Simulation summary

Calculations on Cd2La2AgKF12 (No. 174) with DFT (r2SCAN) yield an energy of mixing from KLaCdF6 and AgLaCdF6 in the P-6 structure of 0.841 meV/atom. With DFT (PBEsol), we obtain for half-Heusler MnNiSb a density of states within about 0.2 eV of the Fermi level of 0.245 states/eV per atom, a mean Fermi velocity of 8.151 10⁵ m/s, a spin polarisation near the Fermi level of 93.94 % and a largest spin moment on one atom of 3.614 μB. As measured, it has an ordered moment of 3.85 μB (for Mn, XMCD sum rules). Calculations on the GaIn5Y6 (010) surface (No. 65) (15.6 Å thick) with DFT (r2SCAN) yield a surface energy of 0.93 J/m². With DFT (PBEsol), we obtain for Sn7Fe2La3 (No. 10) a lattice constant a of 4.620 Å, a lattice constant b of 4.616 Å and a lattice constant c of 13.81 Å. Calculations on Hf4GaAlN2 (Amm2) with DFT (PBEsol) yield a volume of 15.2 Å³ per atom. With rMS-RPBEl, we obtain for TlAlPo2 (I4/mcm) a volume of 33.7 Å³ per atom. Calculations on the GaNi4Ta (010) surface (No. 12) (11.7 Å thick) with DFT (PBEsol) yield a density of states within about 0.2 eV of the Fermi level of 0.693 states/eV per atom. With DFT-LDA, we obtain for the Sc3AsTe (100) surface (No. 11) (12.8 Å thick) (remark: doubtful: it includes the strain energy of another functional's geometry) a surface energy of 1.14 J/m². With DFT (r2SCAN), we obtain for the Ga2Pd2Ba3 (100) surface (No. 71) (8.7 Å thick) a surface energy of 0.61 J/m². With MACE-MPA-0 (machine-learned potential), we obtain for the Al3PtCo2Zr3 (10-10) surface (No. 189) (18.0 Å thick) a surface energy of 1.95 J/m². With MS1, we obtain for a neutral Sn antisite on the Bi site in Bi2Sn3PdSr3 (No. 157) (27-atom simulation cell, with respect to the elemental phases) (remark: doubtful: it includes the strain energy of another functional's geometry) a defect formation energy of 0.25 eV. With DFT (r2SCAN), we obtain for Ti3SnC (Pm-3m) a lattice constant a of 4.230 Å, a density of 6.020 g/cm³, a mean distance to the nearest neighbour of 2.290 Å and a mean distance from Sn to its 12 nearest neighbours of 2.991 Å. Calculations on Ni replacing Ru in Ru2LaBaGe2 (No. 99) (substitution level 1/8) with r2SCAN+rVV10 yield a density of states within about 0.4 eV of the Fermi level of 0.634 states/eV per atom. Calculations on the Ti2BN (001) surface (No. 63) (6.0 Å thick) with DFT (r2SCAN) yield a mean distance to the nearest neighbour of 1.938 Å, a distance between the film's outermost nuclei of 4.629 Å and a shortest distance between two atoms of 1.747 Å. Calculations on Sn replacing vanadium in CV2 (No. 164) (substitution level 1/18) with vdW-DF3-opt1 yield a density of states within about 0.4 eV of the Fermi level of 0.585 states/eV per atom. Calculations on Ti2MoBi (P4/mmm) with optB86b-vdW yield a density of states within about 0.4 eV of the Fermi level of 0.775 states/eV per atom. Calculations on the (100) surface of Pt2Pd2Ni5 (C2/m) (20.8 Å film) with hybrid DFT (HSE06) (remark: doubtful: the cells may be in different spin or electronic states, so their differences needn't come from the stated change) yield a spin polarisation near the Fermi level of -15.42 %. With DFT (PBEsol), we obtain for vanadium replacing Mo (site 2 of 3) in Mo5Ti2 (No. 166) (substitution level 1/20) a substitution energy of 0.23 eV. Calculations on Bi2ScSe4Cl (No. 12) with rMS-RPBEl (remark: doubtful: it includes the strain energy of another functional's geometry) yield an energy of formation of -0.77 eV per atom. Calculations on Li4Cs2AsSb (No. 25) with hybrid DFT (HSE06) yield a calculated widest gap near the Fermi level of 1.251 eV and a calculated gap between filled and empty levels of 1.251 eV. With hybrid DFT (HSE06), we obtain for the AuAgRb2H6 (100) surface (No. 139) (11.7 Å thick) a distance between the film's outermost nuclei of 11.42 Å and a shortest distance between two atoms of 1.627 Å. With DFT (r2SCAN), we obtain for a neutral Br antisite on the Au site in AuK2Br4 (No. 123) (periodic cell with 28 atoms) a density of states within about 0.4 eV of the Fermi level of 0.321 states/eV per atom. Calculations on a neutral Mo vacancy (site 4 of 4) in TaMo3 (P4/mmm) (32-atom cell) with DFT (PBEsol) yield a density of states within about 0.4 eV of the Fermi level of 0.635 states/eV per atom. With DFT (PBEsol), we obtain for Al replacing Zn (11-fold site) in Zn4AuIr2 (No. 65) (substitution level 1/16) a substitution energy of -1.02 eV.